Simulation summary

ScAl5N6 (R32), C on the N site (site 2 of 3), doped with 16.7% carbon by DFT-PBE => lattice constant a 5.903 Å, lattice constant c 12.91 Å, mean distance from the doped site to its 5 nearest neighbours 2.085 Å, change in volume per atom 2.830 %
KLaTi2O6 (Pmm2), P on the O site (site 4 of 4), 1 of 24 replaced by DFT-PBE => net spin moment of the cell 1 μB, largest spin moment on one atom 0.649 μB
Si7C5Ge2 (P1), neutral vacancy on the Ge sublattice (site 1 of 2), 28-atom supercell by DFT (LDA) => density of states within about 0.4 eV of the Fermi level 0.136 states/eV per atom
marcasite-type ruthenium diantimonide, (010) surface plane, 16.7 Å thick film by DFT-HSE06 (remark: doubtful: the step to a band edge, which was taken from another method's bands, may not hold here) => calculated band gap 0.20 eV; vs measured: bulk RuSb2 (orthorhombic marcasite-type, Pnnm): band gap = 0.29 eV (single crystal, electrical resistivity)
NaCl-type scandium monosulfide by DFT-r2SCAN (remark: doubtful: it includes the strain energy of another functional's geometry) => formation energy -2.11 eV per atom; vs measured: formation enthalpy = -413 kJ/mol (powder, 298 K, mass-loss Knudsen effusion)
CdI2-type MgI2 (P-3m1), sheet, 2 layers by r2SCAN+D3(BJ) => cleavage energy 0.19 J/m²
Fe3GaO6 (R3), Pb on the Ga site, 1 of 4 replaced by DFT-PBE => lattice constant a 5.108 Å, lattice constant c 13.96 Å, mean distance from the doped site to its 6 nearest neighbours 2.262 Å, change in volume per atom 3.402 %
Al4PAs2Sb (R3m), (11-20) surface plane, 4.1 Å thick film by DFT-PBE => mean distance to the nearest neighbour 2.406 Å, distance between the film's outermost nuclei 3.070 Å, shortest distance between two atoms 2.305 Å
Cd2Al5 (I4/mmm) by DFT-r2SCAN => density of states within about 0.4 eV of the Fermi level 0.358 states/eV per atom
ScTlSe2 (R-3m), (11-20) surface plane, 5.8 Å thick film by PET-OMAD-S (machine-learned potential) => surface energy 0.65 J/m²
SnSiO4 (P-421m), (100) surface, 8.9 Å film by DFT-PBEsol => ionization energy 7.64 eV
δ-tungsten mononitride, (11-20) surface plane, 8.6 Å thick film by DFT-r2SCAN => density of states within about 0.2 eV of the Fermi level 0.446 states/eV per atom